First-principles data

With hybrid DFT (HSE06), we obtain for CuNbO3 (Cmcm) a theoretical minimum direct energy gap of 1.31 eV, a density ρ of 6.17 g cm⁻³ and an energy above the convex hull of competing phases of 142 meV per atom. Experimentally, CuNbO3 (C2/m) has a smallest direct gap of 2.09 eV (powder, diffuse reflectance).